First-principles data

When Ag₂Cu₂Al₇In (Fmm2, no. 42) is calculated with vdW-DF2, the volume is 19.8 Å³ per atom.
When Hf₂PdAg (Fm-3m, no. 225) is calculated with MACE-MPA-0 (machine-learned potential), the volume is 19.2 Å³ per atom.
We ran DFT-r2SCAN on AgBS2 (C2/m) and found that its volume is 18.0 Å³ per atom.
We ran r2SCAN+D3(BJ) on Al5Ge (Cmmm) and found that its volume is 15.9 Å³ per atom.
We ran HSE06+D3(BJ) on HfZrS₂Se₂ (P2/m, no. 10) and found that its volume is 22.6 Å³ per atom.
When CdHg2ZnTeS3 (Amm2) is calculated with DFT-HSE06, the volume is 26.5 Å³ per atom.
When NbW₃ (P4/mmm, no. 123) is calculated with PET-MAD-S 1.6 (machine-learned potential), the volume is 16.4 Å³ per atom.
When BI₃ (P6₃/m, no. 176) (under an applied pressure of 6 GPa) is calculated with PET-OMat-S+D3(BJ) (machine-learned potential), the volume is 27.8 Å³ per atom. In the lab, BI3 (P63/m) at ambient pressure shows a volume of 38.48 Å³/atom (diffraction).